Calculated properties

Q: What does B3PW91 give for ordered Na0.5Li0.5BeP (P-3m1)?
A: The calculated smallest direct gap is 3.187 eV.

Task: estimate the LAK result for Y2ScSi6 (P6/mmm).
Answer: volume 18.5 Å³ per atom

Task: estimate the SevenNet-l3i5 (machine-learned potential) result for Ga3Al2N2As3 (R3m).
Answer: lowest optical phonon at the zone centre (negative if imaginary) 37.98 cm⁻¹

Q: What does HISS give for TiAgAl2 (Fm-3m)?
A: The calculated band gap is 0.00 eV.

Task: estimate the r2SCAN result for ordered ZnSnSe1.5Te0.5 (Cm).
Answer: hole mass (harmonic mean over directions) 0.442 m_e, shear modulus (Hill average) 9.53 GPa, Young's modulus (Hill average) 24.03 GPa, highest zone-centre vibration of the computed cell 246.2 cm⁻¹, Poisson's ratio (Hill average) 0.260 and longitudinal speed of sound in a polycrystal 2.400 km/s

Task: estimate the GW (G0W0@PBE) result for barium tin oxide (R-3c).
Answer: calculated smallest direct gap 2.324 eV
Experimentally, BaSnO3 (cubic perovskite, Pm-3m) has a smallest direct gap of 3.1 eV (single crystal, optical transmission).

Q: What does r2SCAN give for Na4PdPtSe4 (Cm)?
A: The formation energy is -0.96 eV per atom.

Task: estimate the LAK result for ZrPd3Au2 (Cmmm).
Answer: density of states within about 0.2 eV of the Fermi level 0.325 states/eV per atom

Q: What does SCAN0 give for cubic antiperovskite Ca3GeO (Pm-3m) (+1.5% uniaxial strain along [001], other dimensions held)?
A: The calculated smallest direct gap is 1.304 eV, the energy relative to the unstrained cell is 1.815 meV/atom and the uniaxial stress, positive in tension is 1.851 GPa.
Measurements on unstrained Ca3GeO (Imma) find a band gap of 0.8 eV (powder, diffuse reflectance).

Q: What does LDA give for RbCs4AuP2 (R-3m)?
A: The elastic constant C13 is 7.90 GPa, the elastic constant C33 is 54.06 GPa, the elastic constant C44 is 5.34 GPa, the Poisson's ratio (Hill average) is 0.335, the longitudinal speed of sound in a polycrystal is 2.542 km/s and the transverse speed of sound in a polycrystal is 1.265 km/s.

Task: estimate the HSE06+D3(BJ) result for AlBiSe (P2_1/m).
Answer: volume 27.5 Å³ per atom

Q: What does HSE06 give for Ru3Mo3Al2 (R32)?
A: The calculated band gap is 0.00 eV.